Simulation summary

We ran GGA-PBE on HfTi3C2N2 (Pmm2, orthorhombic) (remark: doubtful: it includes the strain energy of another functional's geometry) and found that its E_f is -1.46 eV per atom.
When ordered Sn0.5Si0.5C (R3m, rhombohedral) is calculated with LAK, the E_f is 0.40 eV per atom.
We ran GGA-PBE on Ti2GeO3 (P-6m2, hexagonal) (remark: doubtful: it includes the strain energy of another functional's geometry) and found that its E_f is -1.99 eV per atom.
We ran DFT-LDA on CdCuO2 (P4/mmm) and found that its E_f is -0.89 eV per atom.
We ran r²SCAN+rVV10 on PbSO4 (Pmn21) and found that its E_f is -1.62 eV per atom. Measurements on PbSO4 (anglesite, Pnma) find a formation enthalpy of -1.5891 eV/atom (298 K).
We ran r2SCAN meta-GGA on wurtzite MgO and found that its E_f is -2.86 eV per atom. In the lab, MgO (Fm-3m) shows a formation enthalpy of -601.7 kJ/mol (298 K, Kubaschewski thermochemical tables).
We ran WC on CoAg (P-6m2, hexagonal) (remark: doubtful: it includes the strain energy of another functional's geometry) and found that its E_f is 0.47 eV per atom.
We ran GGA-PBEsol on TiRu (R-3m, rhombohedral) and found that its E_f is -0.31 eV per atom. As measured, TiRu (Pm-3m) has a formation enthalpy of -154 kJ/mol (by calorimetry).
We ran MACE-MPA-0+D3(BJ) (machine-learned potential) on SnPtS2Se2 (P2/m, monoclinic) and found that its E_f is -0.46 eV per atom.
When CdZnGeO4 (Imma) is calculated with GGA-PBEsol, the E_f is -1.49 eV per atom.
When Mn2FeNi3 (Pmmm, orthorhombic) is calculated with LAK (remark: doubtful: it includes the strain energy of another functional's geometry), the E_f is -0.13 eV per atom.
We ran rVV10 on NbWTe4 (P-6m2, hexagonal) and found that its E_f is -0.16 eV per atom.
When CaC2 (P-1) (started as P-1 (form 1)) is calculated with DFT-LDA, the E_f is 0.10 eV per atom. Experimentally, CaC2 (α) has a formation enthalpy of -62.8 kJ/mol, or -0.217 eV/atom (298 K).
When HgSiN2 (P-6m2, hexagonal) is calculated with vdW-DF, the E_f is 0.92 eV per atom.
We ran GGA-PBEsol on ordered HfSi0.875Ge0.125 (C2/m, monoclinic) and found that its E_f is -0.54 eV per atom.
When HfWGeSiO8 (P-1, triclinic) is calculated with r2SCAN meta-GGA, the E_f is -2.56 eV per atom.
When rock-salt VN (Fm-3m, cubic) is calculated with GGA-PBEsol, the E_f is -1.18 eV per atom. As measured, it has a formation enthalpy of -217.3 kJ/mol (B1).
We ran PET-OMat-S (machine-learned potential) on MgRhAs2 (R3m, rhombohedral) and found that its E_f is -0.08 eV per atom.
We ran MACE-MPA-0 (machine-learned potential) on RbKPtI6 (F-43m) and found that its E_f is -0.94 eV per atom.
When ordered HfS0.5Se1.5 (P3m1, trigonal) is calculated with r2SCAN meta-GGA (remark: doubtful: it includes the strain energy of another functional's geometry), the E_f is -1.61 eV per atom.
We ran r2SCAN meta-GGA on CoAuSn8 (C222, orthorhombic) and found that its E_f is 0.04 eV per atom.
We ran r²SCAN+rVV10 on Ba3Mg2Hf3As10 (Amm2, orthorhombic) (remark: doubtful: it includes the strain energy of another functional's geometry) and found that its E_f is -0.73 eV per atom.
We ran GGA-PBEsol on BaMgAsF (P4/nmm, tetragonal) and found that its E_f is -2.06 eV per atom.
When WCoNi2Si8 (P2/m, monoclinic) is calculated with SevenNet-l3i5 (machine-learned potential), the E_f is -0.33 eV per atom.
When ZnCu2 (I4/mmm) is calculated with GGA-PBE, the E_f is -0.05 eV per atom.
We ran GGA-PBEsol on Mn2SSe (P3m1) (remark: not the ground state) and found that its E_f is -0.22 eV per atom.
When In2Sb2SeSTe4 (Imm2) is calculated with GGA-PBEsol, the E_f is -0.13 eV per atom.
We ran revPBE on YZr3 (Pm-3m, cubic) and found that its E_f is 0.13 eV per atom.
We ran GGA-PBE on Y4Fe3Rh6Si5 (R-3m, rhombohedral) and found that its E_f is -0.84 eV per atom.
When NiTi2 (Fm-3m, cubic) is calculated with GGA-PBE, the E_f is 0.04 eV per atom. In experiments on NiTi2 (Fd-3m), the formation enthalpy is -75.8 kJ/mol, or -0.262 eV per atom (give or take 0.018, by solution calorimetry).
We ran GGA-PBE on CoPtCu6 (P-6m2, hexagonal) (remark: doubtful: it includes the strain energy of another functional's geometry) and found that its E_f is 0.07 eV per atom.
When ordered Zr0.75Ti0.25N (I4/mmm, tetragonal) is calculated with LAK (remark: doubtful: it includes the strain energy of another functional's geometry), the E_f is -1.78 eV per atom.